First-principles data

## CaO (calcia) in No. 194
DFT-HSE06 results
mean atomic volume: 13.8 A^3/atom
experiment: CaO (Fm-3m): volume = 13.97 Å³/atom (293 K, diffraction)